Simulation summary

hybrid DFT (HSE06) run on rock-salt PbTe (Fm-3m), (001) surface, 16.1 Å film finished: computed E_gap = 1.2 eV [measured: bulk PbTe (rock salt, Fm-3m): band gap = 0.32 eV (300 K)]
DFT (PBEsol) run on ordered InP0.5As0.25Sb0.25 (Pmm2) finished: cell length a = 4.300 Å, b-axis lattice constant = 8.624 Å, lattice constant c = 6.089 Å
DFT (PBEsol) run on CuAl5, (001) film, about 13 Å thick ({111} on the underlying cubic axes) finished: electronic DOS in a window of about ±0.2 eV centered on the Fermi energy = 0.379 states/eV per atom
optB88-vdW run on Pd6GeSi2(10-10) (P-62m), slab thickness = 11.3 Å finished: electronic DOS in a window of about ±0.2 eV centered on the Fermi energy = 0.268 states/eV per atom
SevenNet-0 (machine-learned potential) run on ordered PtS0.25Se1.75, vanadium substitutional on Pt (site 1 of 3) in a sheet, 1 out of 8 finished: energy of substitution = -1.1 eV
DFT (PBEsol) run on rock-salt calcium selenide(001), slab thickness = 11.8 Å finished: ionization potential (IP) = 4.8 eV
DFT (PBEsol) run on TiTaRu2 (P4/mmm) finished: electronic DOS in a window of about ±0.2 eV centered on the Fermi energy = 0.777 states/eV per atom, ⟨v_F⟩ = 3.150 10⁵ m/s
DFT (LDA) run on CdSn3O4 (Amm2), atomically thin sheet, 2L finished: cleavage energy E_cl = 0.6 J/m^2
HSEsol run on GeBiSbTe4 (R3m), atomically thin sheet, 2L (remark: doubtful) finished: conduction band minimum below the vacuum level = 4.4 eV
AM05 run on FeTeS(100) (Pmn2_1), slab thickness = 9.0 Å (remark: doubtful) finished: work function Φ = 4.8 eV
r2SCAN+rVV10 run on TiAl2, slab cut parallel to the (010) plane, film thickness ~12 Å finished: electronic DOS in a window of about ±0.2 eV centered on the Fermi energy = 0.443 states/eV per atom
DFT (PBE) run on YScAlN3 (P3m1), (11-20) surface, 9.5 Å film finished: conduction band minimum below the vacuum level = 2.0 eV
DFT (PBEsol) run on PtPdSi2 (Pmc21), (010) surface, 18.0 Å film finished: electronic DOS in a window of about ±0.2 eV centered on the Fermi energy = 0.434 states/eV per atom
DFT (LDA) run on MnP2SnSe5S, sheet (remark: doubtful: the cell and its end members may not have kept one structure) finished: mixing enthalpy ΔH_mix with respect to MnP2SnS6 and MnP2SnSe6 in the same 2D structure = 1.128 meV per atom
DFT (PBEsol) run on tungsten finished: average volume per atom = 16 Å3/atom [measured: volume = 15.85 Å³/atom (298 K, diffraction)]
DFT (PBE) run on fluorite-type CoSi2 (Fm-3m), (111) surface, 15.4 Å film (remark: doubtful: it includes the strain energy of another functional's geometry) finished: surface energy = 1.5 J/m^2
SevenNet-l3i5 (machine-learned potential) run on TiW(100) (Cmmm), slab thickness = 11.0 Å finished: surface energy = 2.7 J/m^2
PBEsol+D3(BJ) run on beta-Ga2O3 (C2/m) (remark: doubtful: it includes the strain energy of another functional's geometry) finished: formation energy per atom = -2.0 eV atom⁻¹ [measured: formation enthalpy = -259.9 kcal/mol (298 K)]
DFT (r2SCAN) run on α-quartz silica(0001), slab thickness = 9.1 Å finished: conduction band minimum below the vacuum level = 4.3 eV [measured: SiO2 (amorphous): electron affinity = 0.9 eV (298 K)]
DFT (r2SCAN) run on vanadium dioxide(B), (001) face, slab thickness = 6.2 Å finished: magnetization M = 0.3 μB/atom
DFT (r2SCAN) run on PdNiGe(100) (P4/nmm), slab thickness = 7.2 Å finished: electronic DOS in a window of about ±0.2 eV centered on the Fermi energy = 0.422 states/eV per atom
PBEsol+D3 run on Li3Al2GaS6 (C2) finished: average volume per atom = 18 Å3/atom
TPSS run on InGaAlAs3(100) (Imm2), slab thickness = 8.3 Å finished: conduction band minimum below the vacuum level = 3.9 eV
DFT (PBEsol) run on ordered In0.25Ga0.25Al0.5P(11-20) (R3m), slab thickness = 9.8 Å finished: surface energy = 0.8 J/m^2